Simulation summary

Q: What does SOGGA give for C7 Si4 Ti3 (space group R3m, no. 160)?
A: The m$_h$* (harmonic average over directions) is 0.774 m_0.

Q: What does r2SCAN give for F6 Mg2 Pb1 (space group P-31m, no. 162) (remark: doubtful)?
A: The m$_h$* (harmonic average over directions) is 1.241 m_0.

Task: estimate the PBEsol result for Cu1 Mn1 O2 (space group P-1, no. 2) ((001) in-plane biaxial strain of +2%, no out-of-plane cell relaxation) (remark: doubtful).
Answer: m$_h$* (harmonic average over directions) 2.731 m_0

Q: What does LDA give for ordered In$_{0.6}$Al$_{0.4}$P (space group R3m, no. 160) (biaxial ε$_∥$ = -3%, (11-20) plane)?
A: The m$_h$* (harmonic average over directions) is 0.244 m_0.

Task: estimate the r2SCAN result for Au2 Hf1 S2 Se1 (space group C2/m, no. 12) (remark: doubtful).
Answer: m$_h$* (harmonic average over directions) 0.704 m_0

Q: What does rVV10 give for C10 F8 (space group P2$_1$/c, no. 14) (ε_[010] = +1.6%, uniaxial) (remark: doubtful)?
A: The m$_h$* (harmonic average over directions) is 8.067 m_0.

Task: estimate the LDA result for F2 O6 P2 Si1 (space group P-3, no. 147) (biaxial ε$_∥$ = -1.5%, (0001) plane) (remark: doubtful).
Answer: m$_h$* (harmonic average over directions) 2.815 m_0

Task: estimate the PBEsol result for As5 Ga6 P1 (space group C2, no. 5).
Answer: m$_h$* (harmonic average over directions) 0.094 m_0, Hill-averaged shear modulus G$_H$ 44.78 GPa, E$_{Hill}$ 111.2 GPa, VRH Poisson's ratio 0.242 and Vickers hardness H$_V$ from an empirical formula 6.762 GPa

Task: estimate the TPSS result for Al2 Ga2 N1 P3 (space group Cm, no. 8).
Answer: m$_h$* (harmonic average over directions) 0.279 m_0

Task: estimate the PBEsol result for ordered Ba$_{0.5}$Ca$_{0.5}$ZrO$_3$ (space group Amm2, no. 38) (remark: doubtful).
Answer: m$_h$* (harmonic average over directions) 1.823 m_0

Task: estimate the r²SCAN+D3(BJ) result for C2 Cl1 N1 O1 (space group P-1, no. 2) (remark: doubtful).
Answer: m$_h$* (harmonic average over directions) 4.298 m_0

Task: estimate the WC+SOC result for spinel cadmium aluminate (space group Fd-3m, no. 227) (pressurized to 4 GPa) (remark: doubtful).
Answer: m$_h$* (harmonic average over directions) 0.726 m_0

Task: estimate the PBEsol+D3(BJ) result for As1 K1 Li1 Tl1 (space group R3m, no. 160).
Answer: m$_h$* (harmonic average over directions) 0.399 m_0, Hill-averaged shear modulus G$_H$ 14.85 GPa, E$_{Hill}$ 37.57 GPa, c$_{11}$ 54.36 GPa and c$_{12}$ 19.82 GPa

Q: What does r2SCAN give for As1 Ba1 O6 Sb1 (space group P312, no. 149) (remark: doubtful)?
A: The m$_h$* (harmonic average over directions) is 3.098 m_0.

Q: What does PBEsol give for ordered Mg$_{0.5}$Hg$_{0.5}$Se$_{0.75}$S$_{0.25}$ (space group Pm, no. 6) (remark: doubtful)?
A: The m$_h$* (harmonic average over directions) is 0.572 m_0.

Task: estimate the PBEsol result for ordered Mg$_{0.2}$Cd$_{0.6}$Zn$_{0.2}$S$_{0.6}$Se$_{0.4}$ (space group P1, no. 1) (47% unlike-species pairs, P1 ordering) (remark: doubtful: it relaxed to a cell whose proportions differ from the given one's by over 8%).
Answer: m$_h$* (harmonic average over directions) 0.340 m_0 and E − E(Cm order, 37% unlike pairs) -11.56 meV atom⁻¹

Task: estimate the r2SCAN result for Li6PO5I (space group F-43m) (+1% biaxial strain in the (001) plane) (remark: doubtful).
Answer: m$_h$* (harmonic average over directions) 3.436 m_0

Q: What does HSE06+D3 give for zirconium trisulfide (ZrS$_3$) (space group Cmcm, no. 63) (pressurized to 4.5 GPa) (remark: doubtful)?
A: The m$_h$* (harmonic average over directions) is 1.546 m_0.
In the lab, ZrS3 (P21/m) at ambient pressure shows a hole mass of 0.49 m_e (along a, nano-ARPES).

Q: What does r2SCAN give for ordered Sc$_{0.5}$Ga$_{0.5}$Y$_3$N$_4$ (space group P3m1, no. 156)?
A: The m$_h$* (harmonic average over directions) is 0.349 m_0 and the median of the optical transition energies is 5.864 eV.

Q: What does r2SCAN give for ordered Li$_4$Sn$_{0.5}$Ge$_{0.5}$O$_4$ (space group Amm2, no. 38) (sheared by +3% between the [010] and [001] axes)?
A: The m$_h$* (harmonic average over directions) is 1.582 m_0, the median of the optical transition energies is 10.26 eV, the ΔE vs. the undeformed cell is 1.246 meV atom⁻¹ and the τ$_{shear}$ is 1.318 GPa.

Task: estimate the rVV10 result for CH$_7$N$_7$O$_4$ (space group Pc, no. 7) (biaxial ε$_∥$ = -0.75%, (001) plane) (remark: doubtful).
Answer: m$_h$* (harmonic average over directions) 4.273 m_0

Q: What does GAM give for Br1 H4 In1 Na2 O4 (space group P4/nmm, no. 129) (constrained to the Na$_2$H$_4$InO$_4$Cl lattice)?
A: The m$_h$* (harmonic average over directions) is 1.583 m_0.

Task: estimate the r²SCAN+rVV10 result for O6 Th1 Ti1 Zr1 (space group Cm, no. 8) (uniaxial [100] strain of +1.6%, laterally clamped) (remark: doubtful).
Answer: m$_h$* (harmonic average over directions) 1.558 m_0

Task: estimate the mBEEF result for C$_7$H$_8$N$_4$Te (space group P2$_1$, no. 4) ((010) in-plane biaxial strain of -3%, no out-of-plane cell relaxation) (remark: doubtful).
Answer: m$_h$* (harmonic average over directions) 7.115 m_0

Task: estimate the v2-sregTM result for F3 H6 O3 V1 (space group R3m, no. 160).
Answer: m$_h$* (harmonic average over directions) 5.816 m_0 and maximum local spin moment 1.824 Bohr magnetons

Task: estimate the MS0 result for krypton (Kr) (space group Fm-3m, no. 225) (pressurized to 2 GPa) (remark: doubtful).
Answer: m$_h$* (harmonic average over directions) 1.545 m_0

Q: What does r2SCAN give for wurtzite zinc selenide (uniaxial [11-20] strain of +3%, laterally clamped)?
A: The m$_h$* (harmonic average over directions) is 0.350 m_0, the ΔE vs. the undeformed cell is 6.487 meV atom⁻¹ and the uniaxial stress σ (positive in tension) is 2.971 GPa.
Experiment gives unstrained ZnSe (zincblende, F-43m) a hole mass of 0.6 m_e.

Task: estimate the r²SCAN+D3(BJ) result for tribromofluoromethane (CBr$_3$F) (space group Pnma, no. 62) (pressurized to 6 GPa) (remark: doubtful).
Answer: m$_h$* (harmonic average over directions) 1.555 m_0

Q: What does LAK give for Ga1 N3 Sc1 Y1 (space group Imm2, no. 44) (pressurized to 2.5 GPa)?
A: The m$_h$* (harmonic average over directions) is 0.519 m_0.

Task: estimate the r2SCAN result for magnesium tetraboride (MgB$_4$) (space group Pnma, no. 62) (biaxial ε$_∥$ = +2.4%, (100) plane).
Answer: m$_h$* (harmonic average over directions) 0.328 m_0, ΔE vs. the undeformed cell 11.14 meV atom⁻¹ and mean in-plane stress σ$_∥$ (positive = tensile) 8.239 GPa

Q: What does MGGAC give for Br5 Cl1 Ge1 Rb2 (space group I4mm, no. 107) (biaxial ε$_∥$ = +0.8%, (001) plane) (remark: doubtful)?
A: The m$_h$* (harmonic average over directions) is 1.431 m_0.

Q: What does PBEsol give for KFeF6 (space group R-3) (on the lattice of KOsF6)?
A: The m$_h$* (harmonic average over directions) is 4.000 m_0, the maximum local spin moment is 2.356 Bohr magnetons and the median of the optical transition energies is 4.952 eV.